{"formula": "BaCu2In", "sg": "#166", "xc": "r2SCAN+SOC", "formation energy [eV/atom]": -0.2}
{"formula": "Hf5SSe9", "sg": "#8", "case": "2D sheet, 1 layer", "xc": "r2SCAN+D3(BJ)", "ionization energy [eV]": 6.0}
{"formula": "Pt4V", "sg": "#87", "case": "(110) slab, 4.3 Å film", "xc": "rMS-RPBEl", "remark": "doubtful: it includes the strain energy of another functional's geometry", "surface energy [J/m2]": 2.4}
{"formula": "AuNiPdTi", "sg": "#119", "case": "(100) slab, 7.7 Å film", "xc": "hybrid DFT (HSE06)", "density of states within about 0.2 eV of the Fermi level [states/eV per atom]": 0.549}
{"formula": "Sr2MnTeO6", "sg": "I4/m", "case": "(100) surface, 11.2 Å film", "xc": "hybrid DFT (HSE06)", "remark": "not the ground state", "electron affinity [eV]": 4.4}
{"formula": "MoSn5", "sg": "#140", "xc": "PET-OMat-S (machine-learned potential)", "bulk modulus [GPa]": 74}
{"formula": "Cd6MgSe3Te4", "sg": "#160", "xc": "hybrid DFT (HSE06)", "lattice constant a [Å]": 4.505, "lattice constant c [Å]": 77.10}
{"formula": "Al5Co2Cu5", "sg": "#156", "xc": "mBEEF", "density of states within about 0.4 eV of the Fermi level [states/eV per atom]": 0.381, "spin polarisation near the Fermi level [%]": -12.04, "largest spin moment on one atom [μB]": 1.425}
{"formula": "Y2AlN3", "sg": "C2/m", "xc": "GW (G0W0@r2SCAN)", "theoretical band gap [eV]": 1.3}
{"formula": "Ta2Co3Au2", "sg": "R-3m", "xc": "PBEsol+SOC", "density of states within about 0.2 eV of the Fermi level [states/eV per atom]": 0.822}
{"formula": "Ca4MgAg", "sg": "P4/mmm", "xc": "mBEEF", "density of states within about 0.4 eV of the Fermi level [states/eV per atom]": 0.838}
{"formula": "Sc8RuCu2", "sg": "P-1", "case": "neutral Sc vacancy (next to 1 Cu and 1 Ru), 33-atom cell, from the pure elements", "xc": "PET-OMat-S (machine-learned potential)", "remark": "doubtful: a label or description may not fit the structure that was computed", "formation energy [eV]": 1.7}
{"formula": "IrRh2Zn", "sg": "I-4m2", "case": "(100) surface, 3.8 Å film", "xc": "PBEsol+DMFT", "largest lasting moment of a d shell in the paramagnet [μB]": 0.225, "largest instantaneous moment of a d shell [μB]": 1.267, "mass enhancement of the quasiparticles": 1.194}
{"formula": "Sc3Sn5", "sg": "P-62m", "xc": "DFT (r2SCAN)", "density [g/cm³]": 6.235, "mean distance to the nearest neighbour [Å]": 3.106, "lattice constant a [Å]": 8.217, "lattice constant c [Å]": 3.317, "mean distance from Sn to its 2 nearest neighbours [Å]": 3.130}
{"formula": "La6NO5", "sg": "#12", "case": "(010) slab, 16.3 Å film", "xc": "DFT-PBEsol", "density of states within about 0.2 eV of the Fermi level [states/eV per atom]": 0.565}
{"formula": "alpha-Mn2O3", "sg": "#206", "case": "neutral H interstitial defect, 40-atom cell", "xc": "r2SCAN50", "theoretical widest gap near the Fermi level [eV]": 2.564, "theoretical gap between filled and empty levels [eV]": 2.564, "net spin moment of the cell [μB]": 63, "largest spin moment on one atom [μB]": 3.641, "experimental value": "Mn2O3 (Ia-3): band gap 1.4 eV (film, optical absorptance)"}
{"formula": "NbW3S2Se6", "sg": "Imm2", "case": "Al substituting for W (next to 6 Se), 1 in 6", "xc": "r2SCAN+D3(BJ)", "lattice constant a [Å]": 3.342, "lattice constant b [Å]": 25.39, "lattice constant c [Å]": 5.800, "mean distance from the doped site to its 6 nearest neighbours [Å]": 2.539, "change in volume per atom [%]": 1.663}
{"formula": "BaO6V2", "sg": "#12", "case": "neutral missing O atom (site 3 of 3), 27-atom cell, from the pure elements", "xc": "hybrid DFT (HSE06)", "remark": "doubtful: it includes the strain energy of another functional's geometry", "formation energy [eV]": 4.1}
{"formula": "CoFe2Ni5", "sg": "#65", "xc": "DFT (LDA)", "remark": "doubtful: it includes the strain energy of another functional's geometry", "formation energy [eV/atom]": 0.0}
{"formula": "A15 Mo3Si", "sg": "Pm-3n", "case": "V substituting for Si, 1 in 8", "xc": "DFT-PBEsol", "density of states within about 0.4 eV of the Fermi level [states/eV per atom]": 0.579}
{"formula": "rutile-type F2Ni", "case": "substitutional In impurity at the Ni site, 1 in 8", "xc": "hybrid DFT (HSE06)", "remark": "doubtful: the moment doesn't fit the electron count, so bands are partly filled on this k-mesh", "theoretical widest gap near the Fermi level [eV]": 4.627, "theoretical gap between filled and empty levels [eV]": 0.000, "net spin moment of the cell [μB]": 1.25, "largest spin moment on one atom [μB]": 1.794, "experimental value": "undoped F2Ni (P42/mnm): band gap 9.0 eV"}
{"formula": "La4YIn5", "sg": "P4/mmm", "case": "(110) surface, 5.4 Å film", "xc": "DFT-PBEsol", "theoretical band gap [eV]": 0.0}
{"formula": "O3Te", "case": "substitutional N impurity at the O site in a sheet, 1 in 24", "xc": "SevenNet-0 (machine-learned potential)", "substitution energy [eV]": 4.3}
{"formula": "Al3Au7", "sg": "#186", "case": "neutral Al on the Au site (12-fold site), 40-atom cell", "xc": "DFT (r2SCAN)", "density of states within about 0.4 eV of the Fermi level [states/eV per atom]": 0.280}